Computed values

When Pb5C4Ge (space group I-4m2) is calculated with DFT-r2SCAN (remark: without LO-TO splitting), the top zone-centre optical mode is 510 cm⁻¹.
We ran DFT-HSE06 on rutile germanium oxide (space group P4_2/mnm) (remark: without LO-TO splitting) and found that its top zone-centre optical mode is 866 cm⁻¹. Measurements on it find a highest zone-centre phonon of 873 cm⁻¹ (rutile-type, 300 K, micro-Raman spectroscopy).
We ran DFT-PBEsol on orthorhombic SnIrCuS4 (space group Imma) (remark: without LO-TO splitting) and found that its top zone-centre optical mode is 385 cm⁻¹.
When cubic AlCu2Pt (space group F-43m) is calculated with DFT (LDA) (remark: without LO-TO splitting), the top zone-centre optical mode is 293 cm⁻¹.
When monoclinic SrLiNaBr4 (space group Cm) is calculated with DFT-r2SCAN (remark: without LO-TO splitting), the top zone-centre optical mode is 282 cm⁻¹.
We ran DFT-PBEsol on tetragonal Zn3SeTe2 (space group I-4m2) (remark: without LO-TO splitting) and found that its top zone-centre optical mode is 207 cm⁻¹.
We ran PET-OMAD-S (machine-learned potential) on orthorhombic Sc2AsSe (space group Pmmn) (remark: without LO-TO splitting) and found that its top zone-centre optical mode is 266 cm⁻¹.
We ran PET-MAD-S 1.6 (machine-learned potential) on rhombohedral Ru2W3Ta2 (space group R-3m) (remark: without LO-TO splitting) and found that its top zone-centre optical mode is 202 cm⁻¹.
When hexagonal Zn2Sr2Sb2O (space group P6_3/mmc) is calculated with DFT-PBEsol (remark: without LO-TO splitting), the top zone-centre optical mode is 547 cm⁻¹.
When rhombohedral cadmium(II) sulfide (space group R3m) is calculated with DFT-PBEsol (remark: without LO-TO splitting), the top zone-centre optical mode is 296 cm⁻¹. Measurements on CdS (F-43m) find a highest zone-centre phonon of 246 cm⁻¹ (film, 4.1 nm, 100 K, in situ resonant Raman).
We ran PET-OMat-S (machine-learned potential) on tetragonal NiPd2RuGe2 (space group P-4m2) (+1.5% uniaxial strain along [001], other dimensions held) (remark: without LO-TO splitting) and found that its top zone-centre optical mode is 260 cm⁻¹.
When orthorhombic BiFe4As (space group Imma) is calculated with DFT-PBEsol (remark: without LO-TO splitting), the top zone-centre optical mode is 298 cm⁻¹.
When cubic HgAt (space group F-43m) (on the lattice of AgAt) is calculated with PET-MAD-S 1.6 (machine-learned potential) (remark: without LO-TO splitting), the top zone-centre optical mode is 99 cm⁻¹.
When PtNiAgAl3 (space group P4mm) (on the lattice of PtNiCuAl3) is calculated with DFT-HSE06 (remark: without LO-TO splitting), the top zone-centre optical mode is 433 cm⁻¹.
When hexagonal Zn2AuAgZr2 (space group P-6m2) (at 2.5 GPa) is calculated with PET-MAD-S 1.6 (machine-learned potential) (remark: without LO-TO splitting), the top zone-centre optical mode is 226 cm⁻¹.
When CaSnO3 (space group R3c) is calculated with DFT (LDA) (remark: without LO-TO splitting), the top zone-centre optical mode is 700 cm⁻¹.
When orthorhombic PtHfSi (space group Pnma) is calculated with DFT-r2SCAN (remark: without LO-TO splitting), the top zone-centre optical mode is 398 cm⁻¹.
When tetragonal Rh3Zr2Y (space group P4/mmm) is calculated with DFT-HSE06 (remark: without LO-TO splitting), the top zone-centre optical mode is 208 cm⁻¹.
We ran PET-OMat-S (machine-learned potential) on tetragonal MnV2 (space group I4/mmm) (-1.5% biaxial strain in the (110) plane) (remark: without LO-TO splitting) and found that its top zone-centre optical mode is 369 cm⁻¹.
When trigonal Ga2Tl2S3Te (space group P3m1) (at 1 GPa) is calculated with rVV10 (remark: without LO-TO splitting), the top zone-centre optical mode is 258 cm⁻¹.
We ran DFT-r2SCAN on SrGa4S7 (space group C2/c) (remark: without LO-TO splitting) and found that its top zone-centre optical mode is 427 cm⁻¹.
We ran DFT-PBEsol on orthorhombic Rh2Ti (space group Cmmm) (+0.5% biaxial strain in the (001) plane) (remark: without LO-TO splitting) and found that its top zone-centre optical mode is 277 cm⁻¹.
When wurtzite cadmium(II) telluride (+4.5% shear strain between [11-20] and [1-100]) is calculated with DFT-r2SCAN (remark: without LO-TO splitting), the top zone-centre optical mode is 143 cm⁻¹. In the lab, unstrained CdTe (F-43m) shows a highest zone-centre phonon of 141 cm⁻¹ (Raman scattering).
When monoclinic Zn3MgS2Te2 (space group C2) (+0.8% uniaxial strain along [100]) is calculated with DFT-HSE06 (remark: without LO-TO splitting), the top zone-centre optical mode is 344 cm⁻¹.